{"compound": "PdSbSr", "space_group": "P-6m2, #187", "system": "+3% uniaxial strain along [1-100], other dimensions held", "method": "PET-OMAD-S (machine-learned potential)", "min. optical phonon freq. at Γ (imag. as negative) [cm^-1]": 75.72}
{"compound": "AuScSe2", "space_group": "R3m, #160", "method": "r2SCAN", "formation energy [eV per atom]": -1.12}
{"compound": "ZB InP", "measured": "thermal conductivity 68 W/(m K) (300 K, handbook value)", "method": "PBEsol", "lattice thermal conductivity at 300 K, averaged over x, y and z [W m⁻¹ K⁻¹]": 65.87, "isotropic average of the lattice thermal conductivity tensor at 300 K in the absence of isotopic disorder [W m⁻¹ K⁻¹]": 66.59}
{"compound": "PdPt3", "space_group": "I4/mmm, #139", "system": "+3% biaxial strain in the (001) plane, other dimensions held", "method": "r2SCAN", "⟨dNN⟩ [Å]": 2.817, "minimum distance from Pd to its nearest neighbors [Å]": 2.817, "distance from palladium to the furthest atom in its first coordination sphere [Å]": 2.868}